Calculated properties

Task: estimate the PET-OMAD-S (machine-learned potential) result for body-centered tetragonal carbon.
Answer: volume 5.9 Å^3/atom
In the lab, C (Fd-3m) shows a volume of 5.67 Å³/atom (323 K, diffraction).

Task: estimate the PET-OMAD-S (machine-learned potential) result for tantalum niobium phosphide (TaNb₂P₃) (Fdd2) (+1.5% (001) biaxial strain).
Answer: volume 15.8 Å^3/atom

Q: What does LDA give for BaSi2 (R-3m)?
A: The volume is 25.2 Å^3/atom.
Measurements on BaSi2 (P-3m1) find a volume of 25.20 Å³/atom (diffraction).

Task: estimate the PET-OMAD-S (machine-learned potential) result for LaRu3Si2 (P6/mmm).
Answer: volume 16.3 Å^3/atom
When LaRu3Si2 (P63/m) is measured, the volume is 16.55 Å³/atom (diffraction).

Q: What does PET-MAD-S 1.6 (machine-learned potential) give for BST50 (BaSrTi₂O₆) (P4/mmm) (uniaxial strain ε = -0.8% along [001])?
A: The volume is 12.3 Å^3/atom.

Task: estimate the PET-OMAD-S (machine-learned potential) result for Sr2ZnS3 (Pnma).
Answer: volume 22.8 Å^3/atom

Q: What does PBE give for cesium indium hafnium oxide (CsInHf₂O₆) (P4/mmm)?
A: The volume is 14.3 Å^3/atom.

Q: What does r2SCAN give for As1 Ga2 P1 (Cm)?
A: The volume is 21.4 Å^3/atom.

Task: estimate the MACE-MPA-0 (machine-learned potential) result for magnesium cadmium zinc oxide (Mg₂CdZn₃O₆) (P3m1).
Answer: volume 10.5 Å^3/atom

Q: What does PBEsol give for C2 Nb1 Si1 (R3m)?
A: The volume is 12.1 Å^3/atom.

Q: What does PBE+D3(BJ) give for S2 Se4 Sn3 (R3) (at p = 0.5 GPa)?
A: The volume is 24.2 Å^3/atom.

Q: What does PBEsol give for cubic strontium titanate (at p = 7.5 GPa)?
A: The volume is 11.4 Å^3/atom.
Experiment gives SrTiO3 (Pm-3m) at ambient pressure a volume of 11.91 Å³/atom (diffraction).

Task: estimate the rev-vdW-DF2 result for tin lead oxide (SnPbO₂) (Cmc2₁) (+1.5% (001) biaxial strain).
Answer: volume 18.5 Å^3/atom

Q: What does rev-vdW-DF2 give for As1 B3 Ga3 N5 (P3m1) (at p = 1 GPa)?
A: The volume is 10.0 Å^3/atom.

Q: What does PBE give for platinum palladium germanide (Pt₄Pd₂Ge₃) (Amm2)?
A: The volume is 15.6 Å^3/atom.

Q: What does PET-OMAD-S (machine-learned potential) give for MgSn2CdS4 (Cmmm) (at 2 GPa)?
A: The volume is 20.6 Å^3/atom.